DFT results

[EAM (force field)] trigonal Co2Ag3Cu11 intermetallic (P3m1, no. 156), -2.4% axial strain in the [0001] direction: energy relative to the unstrained cell = 3.960 meV/atom, uniaxial stress, positive in tension = -4.032 GPa
[MACE-MPA-0 (machine-learned potential)] cubic barium zirconium lead oxide Ba4Zr3PbO12 (Im-3m, no. 229): volume = 15.7 Å³/atom
[DFT-LDA] rhombohedral Pb2Si3C3Sn2 (R3m, no. 160), at a pressure of 16 GPa: volume = 15.4 Å³/atom
[rSCAN] stannite-type Cu2ZnSiSe4: calculated smallest direct gap = 0.924 eV; vs experiment: Cu2ZnSiSe4 (wurtz-stannite, Pmn21): smallest direct gap 2.35 eV (300 K)
[PET-OMAD-S (machine-learned potential)] monoclinic In2Ga2PSbAs2 (C2, no. 5): volume = 25.9 Å³/atom
[PET-OMat-S+D3(BJ) (machine-learned potential)] AgAuF4 (I4/mcm), +2% biaxial strain in the (001) plane, other dimensions held: energy relative to the unstrained cell = 3.216 meV/atom, mean in-plane stress, positive in tension = 1.576 GPa
[PBE+D3(BJ)] orthorhombic vanadium tungsten molybdenum sulfide V2WMoS8 (Pmm2, no. 25), +3% (010) biaxial strain (remark: doubtful): density of states within about 0.4 eV of the Fermi level = 0.455 states/eV per atom
[optB88-vdW] AlB2-type HfB2, uniaxial [0001] strain of +1.6%, laterally clamped: lowest optical phonon at the zone centre (negative if imaginary) = 416.1 cm⁻¹
[GGA-PBE] hexagonal SbIn2P3 (P-6m2, no. 187), at the lattice parameters of SbIn2As3: mean distance to the nearest neighbour = 2.900 Å, mean distance from the P site to its 6 nearest neighbours = 2.916 Å
[LDA+U] TiSiO4 (P63mc): mean electron mass = 3.07 m_e
[GFN1-xTB (tight binding)] SnGe3 (P-4m2): elastic constant C44 = 32.04 GPa, Poisson's ratio (Hill average) = 0.328, Vickers hardness (empirical estimate) = 4.048 GPa, longitudinal speed of sound in a polycrystal = 4.418 km/s, transverse speed of sound in a polycrystal = 2.236 km/s, elastic Debye temperature = 251.7 K
[GGA-PBEsol] tetragonal tantalum phosphide TaP (I4_1md, no. 109): volume = 15.5 Å³/atom
[rVV10] trigonal manganese chloride MnCl2 (P-3m1, no. 164), at the lattice parameters of TiCl2: elastic constant C11 = 111.3 GPa, elastic constant C12 = 46.61 GPa, elastic constant C13 = 18.99 GPa, elastic constant C33 = 40.83 GPa, elastic constant C44 = 0.47 GPa, largest spin moment on one atom = 4.263 μB
[GGA-PBEsol] monoclinic Ge7Si9 (Pm, no. 6), -2.4% (010) biaxial strain: mean in-plane stress, positive in tension = -4.586 GPa
[r2SCAN meta-GGA] trigonal Ga2AlPAs2 (P3m1, no. 156): mean electron mass = 0.09 m_e
[AM05] NaBr (P63/mmc), started as wurtzite: volume = 33.0 Å³/atom; vs experiment: NaBr (Fm-3m): volume 26.65 Å³/atom (305 K, diffraction)